Formula	Symmetry	System	Method	Remark	Result	experiment
face-centered cubic zirconium	-	-	EAM (force field)	-	longitudinal wave velocity of the polycrystalline aggregate 4.424 km s⁻¹; S-wave velocity of the polycrystalline material 2.062 km s⁻¹; elastic-constant Debye temperature TD 242.2 K	Zr (P63/mmc): Debye temperature 290 K (calorimetric, low-temperature limit); Zr (hexagonal, P63/mmc): longitudinal speed of sound 4650 m/s (298 K), transverse speed of sound 2250 m/s (298 K)
bcc lithium metal	-	at a pressure of 2 GPa	PBE	-	calculated band gap Eg 0.0 eV	Li (bcc, Im-3m) at ambient pressure: band gap 0 eV (a metal, no gap)
HfRuNiSi2	I-4m2, no. 119	-	PBEsol	-	basal-plane ρλ 15.81 10⁻¹⁶ Ω m²; c-axis resistivity–mean free path product 8.705 10⁻¹⁶ Ω m²; νH 0.295; longitudinal wave velocity of the polycrystalline aggregate 5.979 km s⁻¹; S-wave velocity of the polycrystalline material 3.225 km s⁻¹; elastic-constant Debye temperature TD 443.4 K	-
CsNaS	P4/nmm, no. 129	at a pressure of 1.5 GPa	PBEsol	without LO-TO splitting	top zone-centre optical mode 228 cm^-1	-
GaBP2	P3m1, no. 156	-	PBEsol+D3	-	cell volume per atom 16 Å^3/atom	-
ordered Nb0.5Ta0.5W	P4/mmm, no. 123	-	LDA	-	calculated band gap Eg 0.0 eV	-
VZn3	Pm-3m, no. 221	at a pressure of 8 GPa	PBEsol	-	cell volume per atom 13 Å^3/atom	VZn3 (Pm-3m) at ambient pressure: volume 14.24 Å³/atom (diffraction)
BaAlGeH	P3m1	-	PBEsol	-	compression modulus 51 GPa	-
LuZr2B6	R-3m, no. 166	-	PBEsol	-	longitudinal wave velocity of the polycrystalline aggregate 8.405 km s⁻¹; S-wave velocity of the polycrystalline material 5.492 km s⁻¹; elastic-constant Debye temperature TD 823.2 K	-
TiWRhCu	P4mm, no. 99	-	PET-OMAD-S (machine-learned potential)	-	lowest zone-center optical phonon frequency (negative if imaginary) 160.2 cm^-1	-
B2 MgTl	-	-	LDA	-	D(E) averaged from about 0.4 eV below to about 0.4 eV above EF 0.373 states/eV per atom	-
ordered Sc0.5In0.25Ga0.25N	Cmmm, no. 65	-	PBEsol	-	lowest zone-center optical phonon frequency (negative if imaginary) 91.93 cm^-1	-
cadmium dolomite (Cd0.5Mg0.5CO3)	-	-	PBE+D3	-	cell volume per atom 11 Å^3/atom	volume 10.30 Å³/atom (diffraction)
TaRe	P4/nmm	-	PET-OMAD-S (machine-learned potential)	-	cell volume per atom 16 Å^3/atom	-
TaNb2C3	P-3m1, no. 164	-	r²SCAN	-	lowest zone-center optical phonon frequency (negative if imaginary) 114.6 cm^-1	-
B1 calcium selenide	-	-	LDA	-	cell volume per atom 24 Å^3/atom	-
potassium fluoride	Fm-3m, no. 225	-	PBEsol	-	νH 0.271; longitudinal wave velocity of the polycrystalline aggregate 4.750 km s⁻¹; S-wave velocity of the polycrystalline material 2.663 km s⁻¹; elastic-constant Debye temperature TD 332.4 K	Poisson's ratio 0.275 (NaCl structure, polycrystal, 298 K, Voigt-Reuss-Hill average of single-crystal constants, from single-crystal elastic constants), longitudinal speed of sound 4.63 km/s (rock salt, polycrystal), transverse speed of sound 2.587 km/s (298 K), Debye temperature 336 K (calorimetric, low-temperature limit)
copper	-	biaxial ε∥ = -0.8%, (001) plane	rVV10	-	D(E) averaged from about 0.2 eV below to about 0.2 eV above EF 0.305 states/eV per atom; Fermi velocity averaged over the Fermi surface 10.91 10⁵ m/s; intraband plasma frequency ωp (isotropic average) 8.891 eV; in-plane Drude plasma frequency 8.886 eV; intraband plasma frequency ωp (E ∥ c) 8.903 eV; orientationally averaged ρλ figure of merit 6.808 10⁻¹⁶ Ω m²	unstrained Cu (Fm-3m): plasma energy 9.3 eV (optical constants), plasma energy 8.8 eV (Drude fit to optical data)
delafossite copper scandium oxide	R-3m, no. 166	-	PBEsol	-	cell volume per atom 13 Å^3/atom	volume 12.75 Å³/atom (diffraction)
AuCuIn	F-43m, no. 216	-	PET-OMat-S (machine-learned potential)	-	lowest zone-center optical phonon frequency (negative if imaginary) 99.52 cm^-1	-
TaNbSi	P3m1, no. 156	-	PBE	-	D(E) averaged from about 0.2 eV below to about 0.2 eV above EF 0.494 states/eV per atom; Fermi velocity averaged over the Fermi surface 4.966 10⁵ m/s	-
tin dioxide	I-42d, no. 122	-	RPBE	-	ΔEf -1.1 eV per atom	SnO2 (P42/mnm): formation enthalpy -577.6 kJ/mol (298 K)
RbN3	P4/mmm	at 4 GPa	LDA	doubtful	directionally averaged hole effective mass (harmonic mean) 1.797 m_0	-
C	Fd-3m	+0.8% uniaxial strain along [001]	GW (G0W0@PBE)	-	calculated minimum direct band gap 7.278 eV	unstrained C (diamond, Fd-3m): smallest direct gap 7.3 eV (298 K)
BeZnSe2	R3m, no. 160	biaxial ε∥ = +1.5%, (0001) plane	PBEsol	-	cell volume per atom 20 Å^3/atom	-
TaCo2Al	P4/mmm, no. 123	-	SevenNet-0 (machine-learned potential)	without LO-TO splitting	top zone-centre optical mode 244 cm^-1	-
hcp cadmium	-	-	PBEsol	-	compression modulus 58 GPa	bulk modulus 46.7 GPa (300 K)
CdZn2Se2Te	P3m1	-	PBE0	-	calculated band gap Eg 2.2 eV	-
lithium zirconium nitride	P-3m1, no. 164	under uniaxial strain of +2% in the [11-20] direction, other dimensions fixed	GW (G0W0@PBEsol)	-	calculated minimum direct band gap 3.393 eV	-
Sc2AlN3	P-3m1, no. 164	biaxial ε∥ = +3%, (10-10) plane	PBE0	-	calculated minimum direct band gap 3.634 eV	-
δ-AuSn	-	at a pressure of 4 GPa	PW91	-	D(E) averaged from about 0.2 eV below to about 0.2 eV above EF 0.316 states/eV per atom; Fermi velocity averaged over the Fermi surface 11.62 10⁵ m/s	-
A15 Ta3Au	-	-	r²SCAN	-	cell volume per atom 18 Å^3/atom	volume 17.78 Å³/atom (diffraction)